Simulation summary

DFT (PBEsol) predicts that TiNbMo [P3m1] has a softest optical mode frequency at q = 0 (negative if unstable) of 170.4 cm⁻¹.
SevenNet-l3i5 (machine-learned potential) gives Cd₃Zn₄Te₇ [R3m] a heat of formation of -0.5 eV/atom.
DFT (PBEsol) predicts that Cs₂ZnSnSe₄ [I4̄2m] has a heat of formation of -0.8 eV/atom.
r2SCAN+rVV10 gives the (11-20) surface of SrCaAg2As2 [P-3m1] (6.7 Å film) a surface energy of 1.1 J/m^2.
PBEsol+DMFT predicts that Mn₃Co₇ [P4/mmm] (remark: not the ground state) has a maximum long-time d-shell magnetic moment in the paramagnetic phase of 1.034 Bohr magnetons, a largest instantaneous d-shell magnetic moment of 2.266 Bohr magnetons and a quasiparticle mass enhancement of 2.028.
DFT (r2SCAN) predicts that Bi₃SbSeTe₅ [Imm2] has a volume per atom of 33 A^3/atom.
DFT (r2SCAN) predicts that a neutral vacant Y site (Vac_Y) in a sheet of YHSe₂ (32-atom supercell) (remark: doubtful) has a CBM depth below vacuum of 5.2 eV.
DFT (r2SCAN) gives Sr₂Pd₃P₃ [Immm] a cell length a of 4.200 Å, a unit-cell edge length b of 4.246 Å and a lattice constant c of 34.34 Å. As measured, it has a = 4.199, b = 4.212, c = 34.227 Å (diffraction, on the paper's own axes).
DFT (PBEsol) gives Ca₂Zn₂SiGe [P6̄m2] (remark: without LO-TO splitting) a highest phonon wavenumber at q = 0 (without LO–TO splitting) of 313 cm⁻¹.
MS2 predicts that the (100) ordered PbS₀.₇₅Se₀.₂₅ surface [P2₁/m] (7.9-Å-thick slab) has a CBM depth below vacuum of 3.3 eV.
DFT (PBEsol) gives a (010)-cut slab of Bi₂InSbTe₆ (approximately 10 Å thick, indexed in the ordered unit cell, with V on the outermost Sb sites) an avg. NN distance rNN of 2.966 Å, a height difference Δz between the highest and lowest atoms of 6.358 Å and a distance from a substituted site to the nearest host atom in the film of 2.679 Å.
hybrid DFT (HSE06) predicts that the (110) surface of ZrAuZn2 [F-43m] (6.8 Å film) has a DOS near EF (about ±0.2 eV) of 0.450 states/eV per atom.
MACE-MPA-0 (machine-learned potential) predicts that La₃Li₃Sb₄ [I4̄3d] has a Poisson's ratio νH in the Hill approximation of 0.214, a longitudinal sound speed in the polycrystalline material of 3.562 km/s, a polycrystalline transverse sound velocity of 2.149 km/s and a θD from elastic constants of 239.6 K.
DFT (PBEsol) predicts that neutral interstitial Ba (Baᵢ) in BaAu₃Si [I4mm] (vs. pure elements, 25 atoms/cell) has a formation enthalpy of 2.2 eV.
DD-r2SCANH predicts that two-layer pseudowollastonite (monocalcium silicate) has a calculated width of the largest electronic gap close to EF of 8.658 eV and a calculated highest occupied to lowest unoccupied eigenvalue gap of 8.658 eV.
HSE12s gives the (010) BaSr₂Ga₂Si₂ surface [Immm] (12.1-Å-thick slab) an E_vac − EF of 3.4 eV.
hybrid DFT (HSE06) gives the (001) surface of Y3Te2S2 [C2/m] (14.4 Å film) a calculated Eg of 0.0 eV.
HSEsol gives Al substituting for Si in Y3Si2 [P4/mbm] (12.5% Al) a DOS near EF (about ±0.4 eV) of 0.609 states/eV per atom.
DFT (PBEsol) predicts that a neutral vacant Hf site (Vac_Hf) (3-fold site) in Hf₂Zr₂N₃ [R3m] (28-atom supercell) has a DOS near EF (about ±0.4 eV) of 0.419 states/eV per atom.
HSE06+D3(BJ) gives Bi on the Mo site (Bi_Mo) in WMoS₂Te₂ [P2₁/m] (site fraction 1/4) a substitution energy of 3.8 eV.
DFT (PBEsol) gives the (101̄1) La₂PtAl₆Si₄ surface [R3̄m] (7.2-Å-thick slab) a surface energy of 1.3 J/m^2.
MGGAC predicts that neutral antisite Ir on the Y sublattice (Ir_Y) in Y₂Ir₃Zn [R3̄m] (24-atom supercell) has a DOS near EF (about ±0.4 eV) of 0.725 states/eV per atom.
MS1 predicts that the (101̄1) La₆AuAg₂ surface [P3̄m1] (8.5-Å-thick slab) (remark: doubtful: it includes the strain energy of another functional's geometry) has a surface energy of 0.8 J/m^2.
DFT (r2SCAN) gives Al on the In site (Al_In) in ScIn₂Hf₄N₇ [C2/m] (site fraction 1/4) a DOS near EF (about ±0.4 eV) of 0.158 states/eV per atom.